* (010) As<sub>2</sub>TeSe<sub>2</sub> surface (space group P2<sub>1</sub>/c): r²SCAN+rVV10 ionization energy 5.24 eV
* BaCr<sub>2</sub>O<sub>4</sub> (space group Pmmn): HSE06 calculated least direct gap 4.10 eV, calculated band gap with spin-orbit coupling 3.75 eV
* BaMg<sub>2</sub>O<sub>3</sub> (space group Immm): r²SCAN volume 13.2 Å³/atom
* (113) AgAu<sub>5</sub>Ge surface (space group P4/mmm): r²SCAN surface energy 0.77 J/m2
* β-BaB<sub>2</sub>O<sub>4</sub>: HSE06 calculated band gap 6.61 eV; vs experimental value: optical gap 6.43 eV
* (211) W5Si3-type V<sub>5</sub>Si<sub>3</sub> surface: r²SCAN surface energy 2.70 J/m2
* YCo2B2 (space group I4/mmm): r²SCAN formation energy -0.53 eV/atom
* PbBi<sub>4</sub>S<sub>7</sub> (space group Cm), neutral vacancy on the S sublattice: r²SCAN+rVV10 change of the net moment by a vacancy 0.00 μB
* Mg<sub>3</sub>Al<sub>2</sub>Ge<sub>3</sub>O<sub>12</sub> garnet: r²SCAN bulk modulus 146 GPa
* ZnGa2TiN4 (space group I-42m): HSE06 calculated least direct gap 4.49 eV, calculated band gap with spin-orbit coupling 4.00 eV
* ScMnGe (space group Pnma): r²SCAN net magnetic moment 0.00 μB/atom
* (001) Ba<sub>2</sub>PbO<sub>3</sub> surface (space group P2<sub>1</sub>/c): r²SCAN surface energy 0.41 J/m2
* ZrGe<sub>7</sub>F<sub>32</sub> (space group I-43m): optB86b-vdW volume 15.7 Å³/atom
* CuIn<sub>2</sub>Se<sub>3</sub>Br (space group Cm): r²SCAN volume 28.1 Å³/atom
* NaBa<sub>3</sub>BiO<sub>6</sub> (space group R-3c): HSE06 calculated least direct gap 3.68 eV, calculated band gap with spin-orbit coupling 3.53 eV
* Ca<sub>3</sub>C<sub>3</sub>Cl<sub>2</sub> (space group Cmcm): derived from HSE06, and from the study of self-trapping (r²SCAN, with the carrier's self-interaction removed), with any spin-orbit correction calculated band gap, with any spin-orbit shift, less the depth of the self-trapped hole's level 1.21 eV